crystal; symmetry; measured; method; result
orthorhombic CuGeO3; -; a = 8.5, b = 2.93, c = 4.8 Å (diffraction, on the paper's own axes); r²SCAN+U+rVV10; "a-axis length 8.215 Å; lattice parameter b 2.947 Å; unit-cell parameter c 4.806 Å"
Au2Hf; No. 139; a = 3.527, c = 8.663 Å (MoSi2 type); rev-vdW-DF2; "a-axis length 3.549 Å; unit-cell parameter c 8.725 Å"
delta-YH2; No. 225; a = 5.205 Å (CaF2 type); r²SCAN+rVV10; a-axis length 5.188 Å
InCl3; No. 12; a = 6.415, b = 11.09, c = 6.292 Å (229.99 K, X-ray diffraction, on the paper's own axes); HSEsol; "a-axis length 6.431 Å; lattice parameter b 11.133 Å; unit-cell parameter c 6.704 Å; unit cell parameter beta 107.20 deg"